Relaxed structures from a DFT study of Cr on Zn's site in ZnSe (F-43m)

They can include metastable forms and reference structures, such as a clean host or a free molecule. Learned potentials proposed many of the starting structures, and made any amorphous part.

A periodic cell (CrSe27Zn26, charge -2, net moment 4 μB), relaxed in DD-RSH-CAM:
54
Lattice="-8.4998 0 8.4998 0 8.4998 8.4998 -8.4998 8.4998 0" pbc="T T T"
Se -7.079 7.079 4.249
Se -9.913 9.915 4.25
Se -4.248 4.237 4.252
Zn -5.669 5.666 5.669
Zn -8.494 8.501 5.662
Zn -11.326 11.331 5.674
Se -7.079 4.242 7.081
Se -9.917 7.081 7.083
Se -4.247 7.075 7.083
Se -12.75 9.915 7.086
Se -7.076 9.921 7.081
Se -9.913 12.753 7.087
Zn -8.501 5.657 8.499
Zn -11.339 8.501 8.505
Zn -5.659 8.501 8.498
Zn -14.176 11.328 8.523
Zn -8.497 11.343 8.502
Zn -11.326 14.178 8.518
Se -9.918 4.242 9.921
Se -12.751 7.078 9.921
Se -7.081 7.077 9.917
Se -9.919 9.921 9.922
Se -4.245 9.913 9.918
Se -12.753 12.751 9.909
Se -7.08 12.753 9.919
Se -15.533 9.956 9.966
Se -9.959 15.532 9.963
Zn -11.33 5.666 11.331
Zn -14.169 8.522 11.331
Zn -8.501 8.5 11.339
Zn -16.975 11.328 11.324
Zn -11.339 11.348 11.342
Zn -5.67 11.328 11.33
Zn -14.159 14.17 11.339
Zn -8.512 14.18 11.328
Zn -11.318 16.989 11.323
Se -12.75 9.918 12.749
Se -15.59 12.751 12.746
Se -9.916 7.075 12.752
Se -7.083 9.912 12.754
Se -9.908 12.754 12.752
Se -12.748 15.601 12.751
Zn -11.335 8.514 14.164
Zn -14.158 11.349 14.16
Zn -8.521 11.33 14.172
Zn -16.982 14.178 14.173
Zn -11.338 14.169 14.162
Zn -14.178 16.989 14.18
Se -9.981 9.966 15.518
Se -15.536 15.531 15.539
Se -12.746 12.753 15.592
Cr -8.512 8.521 16.985
Zn -11.327 11.33 16.978
Zn -14.171 14.179 16.987

A periodic cell (CrSe27Zn26, charge +4, net moment 2 μB), relaxed in DD-RSH-CAM:
54
Lattice="-8.4998 0 8.4998 0 8.4998 8.4998 -8.4998 8.4998 0" pbc="T T T"
Zn -2.858 2.869 0.06
Zn -5.618 5.633 0.057
Zn -5.657 2.854 2.844
Zn -2.891 0.071 2.889
Zn -0.066 2.874 2.866
Zn -8.446 5.633 2.879
Zn -5.646 8.489 2.852
Se -4.248 4.26 4.252
Se -7.086 7.088 4.256
Se -9.916 9.909 4.264
Zn -5.61 0.071 5.61
Zn -8.442 2.868 5.64
Zn -0.061 5.63 5.617
Zn -2.841 2.85 5.657
Zn -11.324 5.673 5.673
Zn -5.665 5.686 5.662
Zn -8.51 8.524 5.677
Zn -2.847 8.489 5.653
Zn -5.675 11.345 5.675
Se -7.086 4.265 7.082
Se -9.919 7.063 7.082
Se -4.26 7.092 7.083
Se -12.733 9.91 7.081
Se -7.088 9.894 7.089
Se -9.913 12.729 7.083
Zn -5.632 2.876 8.429
Zn -2.887 5.626 8.432
Zn -8.499 5.697 8.501
Zn -11.32 8.524 8.488
Zn -5.679 8.524 8.512
Zn -8.499 11.351 8.5
Cr -8.491 16.938 8.512
Se -9.915 4.266 9.915
Se -12.74 7.086 9.916
Se -7.08 7.065 9.919
Se -15.627 9.893 9.866
Se -9.91 9.893 9.912
Se -4.265 9.913 9.918
Se -12.75 12.729 9.922
Se -7.083 12.731 9.918
Se -9.929 15.585 9.915
Zn -11.334 5.686 11.338
Zn -5.676 5.672 11.327
Zn -8.487 8.524 11.322
Zn -11.323 11.344 11.326
Se -9.913 7.092 12.742
Se -7.083 9.912 12.737
Se -15.577 12.729 12.749
Se -12.748 9.906 12.752
Se -9.92 12.726 12.752
Se -12.749 15.55 12.75
Se -9.855 9.871 15.647
Se -12.747 12.726 15.581
Se -15.581 15.591 15.58
